First-principles data

La2SSeTe (P2/m) | DSH | calculated Eg: 2.21 eV
AuBr4K5 (C2/m), lattice fixed to that of K5AuCl4 | PBEsol | calculated Eg: 3.45 eV
Ca4GeS5 (I4) | MS1 (remark: doubtful: the cell isn't fully relaxed) | calculated Eg: 2.68 eV
CaPbSe2 (R-3m) | PBEsol | calculated Eg: 1.27 eV
RbCaSb (P4/nmm) | LDA | calculated Eg: 1.67 eV
Co3Ru3TaW (P4mm) | rSCAN | calculated Eg: 0.00 eV
ZrVC (P21/m), on the lattice of NbVC | HSE06 | calculated Eg: 0.00 eV
NaSr2InI2Br4 (P1), at 2 GPa | PBEsol | calculated Eg: 2.86 eV
CaN2Sn (P4/nmm) | r2SCAN | calculated Eg: 0.91 eV; vs observed: CaN2Sn (R-3m): band gap = 2.3 eV (UV-vis diffuse reflectance)
K2PdSe2 (Cmc21), lattice fixed to that of K2PdS2 | DD-RSH-CAM | calculated Eg: 2.77 eV
CdF6GaIn (P312) | MN15-L | calculated Eg: 2.69 eV
lead orthogermanate (P1), lattice fixed to that of SnPb2O4 | DSH+SOC | calculated Eg: 3.01 eV
orthorhombic CsPbBr3 (Pnma), +1.6% uniaxial strain along [010], other dimensions held | LAK | calculated Eg: 3.35 eV
Na2PtF6 (Fm-3m) | HSE12s | calculated Eg: 5.43 eV
Ga3AlN4 (R3m), -1.6% uniaxial strain along [11-20] | LDA | calculated Eg: 2.16 eV; vs observed: Al0.25Ga0.75N (alloy, amorphous): optical gap = 4.1 eV (film, from transmission cutoff near 300 nm, UV-visible transmission)
Au2Cu (P-1) | HSE06 | calculated Eg: 0.00 eV
Nb6PdRh (Pm-3) | sX-LDA | calculated Eg: 0.00 eV
GaSe2Y (R-3m) | WC | calculated Eg: 0.53 eV
Ga4HfSc3Ta4 (I4mm), under uniaxial strain of -3% in the [100] direction | HSE06 | calculated Eg: 0.00 eV
ZrAu2Al (Fm-3m) | HISS | calculated Eg: 0.00 eV
GeN8Si5 (F-43m), under uniaxial strain of -1.6% in the [111] direction | LDA | calculated Eg: 3.18 eV
AuBaGaGe2 (I-4m2) | PBEsol | calculated Eg: 0.00 eV
platinum monoboride (P-3m1) | HSE06 | calculated Eg: 0.00 eV
Ag2POF5 (Imm2), on the lattice of Ag2AsOF5 | PBEsol (remark: doubtful: two programs disagree under PBEsol) | calculated Eg: 1.88 eV